First-principles data

Calculations on BaTeF6 (space group P21/m) with r²SCAN yield a volume of 15.5 Å^3/atom. Measurements on BaTeF6 (Fdd2) find a volume of 16.11 Å³/atom (diffraction).
With r²SCAN, we obtain for Al6Mn3C2 (space group I4/mmm) a volume of 12.5 Å^3/atom.
Calculations on VCuK2Se2S2 (space group C2/c) with r²SCAN yield a volume of 26.3 Å^3/atom.
Calculations on Li5SbO5 (space group C2/m) with PBE0 yield a volume of 9.6 Å^3/atom. Measurements on it find a volume of 9.64 Å³/atom (diffraction).
Calculations on cobalt monoboride (space group F-43m) with r2SCAN+rVV10 yield a volume of 10.2 Å^3/atom. As measured, CoB (Pnma) has a volume of 7.86 Å³/atom (diffraction).
Calculations on Bi2Zn (space group P41212) with HSE06 yield a volume of 35.4 Å^3/atom.
Calculations on calcium orthovanadate (space group P21/c) with PBEsol yield a volume of 17.2 Å^3/atom.
Calculations on Fe9Ta7Sb8 (space group F-43m) with r²SCAN yield a volume of 17.2 Å^3/atom.
With r2SCAN+rVV10, we obtain for PtTe (space group P63/mmc) a volume of 21.6 Å^3/atom. As measured, it has a volume of 19.93 Å³/atom (diffraction).
Calculations on CdZnSb4 (space group P41) with r2SCAN+rVV10 yield a volume of 32.9 Å^3/atom.
With HSE06+D3, we obtain for WMo2Se2S4 (space group R3m) a volume of 17.4 Å^3/atom.
With r²SCAN, we obtain for Sr2GeI2 (space group C2/m) a volume of 38.4 Å^3/atom.
With r²SCAN, we obtain for Tc4NbTa3 (space group Im-3m) a volume of 16.0 Å^3/atom.
Calculations on Ti2O2N (space group C2/c) with r²SCAN yield a volume of 10.7 Å^3/atom.
Calculations on CdB4N4 (space group P-6m2) with r²SCAN yield a volume of 11.7 Å^3/atom.
Calculations on Mg3GeTe (space group P3m1) with r2SCAN+rVV10 yield a volume of 24.8 Å^3/atom.
With vdW-DF3-opt2, we obtain for Al2Pt3Ba3 (space group P-62m) a volume of 28.4 Å^3/atom.
With HSE06, we obtain for LuGaO3 (space group P63cm) a volume of 11.9 Å^3/atom.
Calculations on Bi3Rb4SbF16 (space group P1) (spin-restricted) with r²SCAN yield a volume of 16.7 Å^3/atom.
Calculations on IrNiLa2B2 (space group P21) with PBEsol yield a volume of 17.7 Å^3/atom.
With r²SCAN, we obtain for MgAl2SiO6 (space group R3) a volume of 8.5 Å^3/atom.
Calculations on Sn4InSb7 (space group P3m1) with r2SCAN+rVV10 yield a volume of 34.5 Å^3/atom.
With HSE06, we obtain for Sn2P2Se6 (space group R-3) a volume of 31.0 Å^3/atom. Experimentally, Sn2P2Se6 (P21/c) has a volume of 25.25 Å³/atom (diffraction).
Calculations on zirconium dichloride (space group P63/mmc) with HSE06+D3 yield a volume of 20.4 Å^3/atom. When ZrCl2 (R3m) is measured, the volume is 21.33 Å³/atom (diffraction).
With rev-vdW-DF2, we obtain for MgLiBN2 (space group I-4m2) a volume of 12.7 Å^3/atom.
With r²SCAN, we obtain for GaBeBO4 (space group R3) a volume of 8.9 Å^3/atom.
Calculations on IrAlO3 (space group P63/mmc) with HSE06 yield a volume of 9.9 Å^3/atom.
Calculations on MgCo2O4 (space group Fd-3m) with r2SCAN+U+rVV10 yield a volume of 9.4 Å^3/atom.
With r2SCAN+rVV10, we obtain for Y2SnSiTe6 (space group Cmc21) a volume of 34.8 Å^3/atom.
Calculations on aluminum tantalate (space group I41/a) with r²SCAN yield a volume of 9.6 Å^3/atom. Experimentally, AlTaO4 (C2/m) has a volume of 11.73 Å³/atom (diffraction).
Calculations on InSi2P (space group P21) with r2SCAN+rVV10 yield a volume of 22.4 Å^3/atom.
With r²SCAN, we obtain for alumina (space group Pnnm) a volume of 10.2 Å^3/atom. In the lab, Al2O3 (R-3c) shows a volume of 8.50 Å³/atom (diffraction).